Calculated properties

hexagonal GaCaLi in #187 by AM05 => ΔEf -0.23 eV per atom
rutile GeO2 in P42/mnm, +2.4% biaxial strain in the (001) plane, other dimensions held by PBEsol (remark: doubtful) => static εr 16.9 [experiment: unstrained GeO2 (P42/mnm): static permittivity = 14.5 (single crystal, in the basal plane, infrared reflectance)]
tetragonal TaTiBa2O6 in #123, +2% equibiaxial strain in (001) by MACE-MPA-0 (machine-learned potential) => volume per atom 14.1 Å3/atom
trigonal Bi2Mg4O9 in #165 by PBE => harmonic average of the effective mass of holes over crystal directions 2.630 m0
tetragonal Tl2CaSi2 in #99 by revPBE+D3(BJ) => volume per atom 28.6 Å3/atom
beta′-AgZn in Pm-3m, -2% biaxial strain in the (001) plane by r²SCAN (remark: doubtful) => energy relative to the unstrained structure 4.602 meV/atom
trigonal Zr2HfN3 in #164, +2.25% uniaxial strain parallel to [0001] by PBE => DOS near EF (about ±0.2 eV) 0.322 states/eV per atom, energy relative to the unstrained structure 5.559 meV/atom, applied uniaxial stress (σ > 0 for tension) 6.806 GPa
tetragonal CrNb2Hf2N5 in #139, +2.4% equibiaxial strain in (001) by PBEsol => length of lattice vector a 3.182 Å, cell length c 21.58 Å, ρ 10.11 g cm⁻³, average nearest-neighbour interatomic distance 2.109 Å, smallest first-neighbour distance of nitrogen 2.027 Å, longest N bond length in the first coordination shell 2.277 Å
orthorhombic In2Ca2O5 in #25 by r²SCAN (remark: without LO-TO splitting) => top zone-centre optical mode 737 cm^-1
4H-carborundum, +1.5% equibiaxial strain in (0001) by PET-OMat-S (machine-learned potential) (remark: without LO-TO splitting) => top zone-centre optical mode 883 cm^-1 [experiment: unstrained SiC (3C (zinc blende), F-43m): highest zone-centre phonon = 797.5 cm⁻¹ (292 K, FTIR reflectance)]
tetragonal Cd3F2Br4 in #139, +1.6% equibiaxial strain in (001) by PBEsol => ε⊥ (normal to the (001) plane) -0.382 %
monoclinic NiCoB2 in #11 by PBEsol => smallest first-neighbour distance of nickel 2.077 Å, longest Ni bond length in the first coordination shell 2.162 Å